NaAlW$_{2}$O$_{8}$ (P-3m1, #164) (on the lattice of InAlW2O8) was studied in PBEsol0, where its calculated direct gap E$_{g}$,dir equals 6.766 eV and its median optical transition energy equals 10.95 eV.

HgS (P3m1) was studied in DFT (PBEsol), where its volume per atom equals 25.4 Å3/atom. Experimentally, HgS (F-43m) has a volume of 25.05 Å³/atom (diffraction).

Within DFT (PBEsol), L21 Ni$_{2}$FeAl is found to have a crystal density of 7.262 g/cm3, a mean nearest-neighbour (NN) spacing of 2.459 Å, a unit cell dimension a of 5.679 Å and an average Ni-site bond length (8 nearest neighbors) of 2.459 Å.

CsCl-type FeSi (-1% uniaxial strain along [001]) was studied in HSE06 hybrid DFT, where its density of states N(E) averaged over approximately E$_{F}$ ± 0.2 eV equals 0.047 states/eV per atom, its strain energy E$_{s}$ equals 1.678 meV atom⁻¹ and its uniaxial stress σ (positive in tension) equals -5.457 GPa.

A two-dimensional (2D) nanosheet of GeSeTe was studied in r2SCAN+rVV10, where its calculated VBM–CBM gap equals 0.00 eV.

Rb$_{2}$SnPbAsBi (Pm, #6) was studied in HSE06 hybrid DFT, where its total energy minus that of the P3m1 configuration in which 0% of pairs are unlike equals -0.436 meV atom⁻¹.

TaCoNiAl$_{5}$ (Pmm2, #25) (on the lattice of TaNbNiAl5) was studied in HSE06 hybrid DFT, where its density of states N(E) averaged over approximately E$_{F}$ ± 0.2 eV equals 0.305 states/eV per atom, its modulus of rigidity (Hill average) equals 53.78 GPa, its Young's modulus E in the Hill approximation equals 135.6 GPa, its ν (Hill average) equals 0.260, its polycrystalline longitudinal sound velocity equals 5.300 km/s and its S-wave velocity of the polycrystalline material equals 3.016 km/s.

Within r2SCAN meta-GGA, MgIn2GeN4 (Pmm2) (on the lattice of MgIn2SnN4) is found to have a density of states N(E) averaged over approximately E$_{F}$ ± 0.2 eV of 0.060 states/eV per atom.

Within DFT (PBEsol), double perovskite LiLa$_{2}$RuO$_{6}$ (-1% uniaxial strain along [100]) is found to have a maximum local spin moment of 1.858 μB, a strain energy E$_{s}$ of 0.502 meV atom⁻¹ and a uniaxial stress σ (positive in tension) of -1.295 GPa. In experiments on unstrained LiLa2RuO6 (P21/c), the ordered moment is 2.2 μB (powder, for Ru, neutron diffraction).

Ba$_{3}$SiO (Pm-3m, #221) was studied in DFT (PBEsol), where its E$_{form}$ equals -1.23 eV atom⁻¹.

Mg$_{5}$RhZn (P4/mmm, #123) was studied in r2SCAN+SOC, where its density of states N(E) averaged over approximately E$_{F}$ ± 0.2 eV equals 0.403 states/eV per atom.

Within r2SCAN meta-GGA, Mn$_{7}$Ni (I4/mmm, #139) (remark: not the ground state; doubtful) is found to have a volume per atom of 10.4 Å3/atom.

Within v2-sregTM, Co$_{2}$S (Cmcm, #63) (+4.5% shear strain between [001] and [100]) is found to have a density of states N(E) averaged over approximately E$_{F}$ ± 0.2 eV of 0.936 states/eV per atom.

Within DFT-LDA, Na$_{2}$HI (P4/mmm, #123) is found to have a bulk elastic modulus of 20 GPa.

Within rev-vdW-DF2, Bi$_{2}$Sb$_{4}$SeTe$_{8}$ (P3m1, #156) is found to have a volume per atom of 32.6 Å3/atom.

FePtZnCu (I-4m2, #119) was studied in MACE-MPA-0 (machine-learned potential), where its min. optical phonon freq. at Γ (imag. as negative) equals 118.3 cm^-1.